Simulation summary

Task: estimate the HSE06 result for hexagonal NiO [#194].
Answer: Eg^HSE06 4.43 eV
Experiment gives NiO (rocksalt (cubic), Fm-3m) a band gap of 4.3 eV.